r2SCAN predicts that the (11$\bar{2}$0) surface of CuAuLi$_{4}$Sb$_{2}$ (space group R3m) (slab thickness = 11.3 Å) has a surface energy of 0.50 J/m2.
PBE gives a neutral V$_\text{N}$ center in CuAu-ordered AlGaN$_{2}$ (32 atoms per supercell, pure elements as reference) an energy of formation of 4.52 eV.
PBE predicts that Al$_{8}$AuCuCo$_{2}$Mn$_{4}$ (space group Fmmm) has a net magnetic moment μ of 0.54 μ_B/atom.
PBE predicts that a neutral Pt interstitial in Pt (space group R-3m) (under +2.4% of biaxial strain in the (111) plane, 27-atom cell, from the pure elements) (remark: doubtful: it includes the strain energy of another functional's geometry) has an energy of formation of 8.60 eV.
revPBE gives a two-dimensional crystal of PtTaS$_{3}$Se a density of electronic states g(E) within roughly 0.4 eV on either side of the Fermi level of 0.467 states/eV per atom.
PBEsol predicts that a neutral Al vacancy (site 1 of 3) in In2Al3As5 (space group Cm) (30-atom cell) has an average outward displacement of the defect's nearest neighbors of -0.550 Å and a largest host-atom relaxation distance of 2.012 Å.
PBEsol predicts that the (110) surface of CdMgTe$_{2}$ (space group I$\bar{4}$2d) (slab thickness = 11.4 Å) has an EA of 3.69 eV.
RPBE predicts that the (110) surface of HfSiO$_{4}$ (space group F$\bar{4}$3m) (slab thickness = 8.7 Å) has an ionization potential (IP) of 5.80 eV.
revPBE+D3(BJ) predicts that a neutral Ge$_\text{Si}$ center (site 4 of 9) in Si$_{9}$Ge$_{3}$N$_{16}$ (space group P1) (28 atoms per supercell, pure elements as reference) (remark: doubtful: it includes the strain energy of another functional's geometry) has an energy of formation of 2.55 eV.
PBE gives LaGeSi (space group I-4m2) (remark: without LO-TO splitting) a highest optical phonon frequency at Γ of 357 cm⁻¹.
PBE+D4 gives a sheet of As4P3I3 (space group Cm) (1 layer) (remark: doubtful: it includes the strain energy of another functional's geometry) an E$_{form}$ of -0.01 eV per atom.
PBEsol gives Sb substituting for Te (next to 1 Cd and 3 Hg) in Be2Cd2HgTe5 (space group Cm) (1 in 15) (remark: doubtful: the moment doesn't fit the electron count, so bands are partly filled on this k-mesh) a calculated max. energy gap near E$_{F}$ of 0.412 eV and a calculated HOMO-LUMO gap of 0.000 eV.
PBE predicts that the (010) surface of SrGa2Al2 (space group Imm2) (4.5 Å film) (remark: doubtful: it includes the strain energy of another functional's geometry) has a surface energy of 0.81 J/m2.
PBEsol gives the (11$\bar{2}$0) surface of AlMg$_{4}$Sb (space group R$\bar{3}$m) (slab thickness = 7.0 Å) a surface energy of 0.68 J/m2.
Experiment gives Si3N4 (phase not stated) a mean surface energy of 1.8 J/m² (clean powder). PBE+D3(BJ) predicts that the (0001) surface of beta-Si3N4 (space group P63/m) (7.3 Å film) (remark: doubtful: it includes the strain energy of another functional's geometry) has a surface energy of 3.03 J/m2.
LDA predicts that NiCo$_{2}$Mn (space group Pmm2) has a net magnetic moment μ of 1.13 μ_B/atom.
Experiment gives Al0.5In0.5N (alloy, wurtzite, P63mc) an optical gap of 2.56 eV (film, sputtered on sapphire, degenerate n-type 10^20-10^21 cm-3, Burstein-Moss shifted). HSE06@PBE gives a neutral V$_\text{In}$ center in AlInN$_{2}$ (space group Cm) (+1% biaxial strain in the (10$\bar{1}$0) plane of the ordered structure, 32-atom supercell) (remark: doubtful) a calculated max. energy gap near E$_{F}$ of 0.887 eV.
Measurements on MoS2 (2H monolayer, P63/mmc) find an ionisation energy of 6.02 eV (monolayer, UPS). HSE06 predicts that a two-dimensional crystal of 3R-MoS$_{2}$ (layer count 2) (remark: doubtful: the step to a band edge, which was taken from another method's bands, may not hold here) has an ionization potential (IP) of 5.83 eV.
WC predicts that the (101) surface of BaCo2As2 (space group I4/mmm) (3.7 Å film) has a net magnetic moment μ of 0.38 μ_B/atom.
PBE predicts that a Fe$_\text{Mn}$ center in ZrMnO$_{3}$ (space group R3c) (1 of 8 replaced) has a M$_{tot}$ per cell of 1 μB and a largest local magnetic moment (spin contribution) of 3.955 μB.
HSE06@PBE gives the (110) surface of NbGaO$_{4}$ (space group C2/m) (slab thickness = 10.8 Å) an EA of 3.02 eV.
PBEsol predicts that the (100) surface of AgO$_{4}$I (space group I$\bar{4}$2m) (slab thickness = 13.0 Å) has a surface energy of 0.12 J/m2.
revTPSS gives the (10$\bar{1}$0) surface of AlN (slab thickness = 16.2 Å) (remark: doubtful: it includes the strain energy of another functional's geometry) a surface energy of 2.33 J/m2.
WC gives a sheet of W4S7Te (space group Cm) (1 layer) (remark: doubtful) an ionization potential (IP) of 5.78 eV.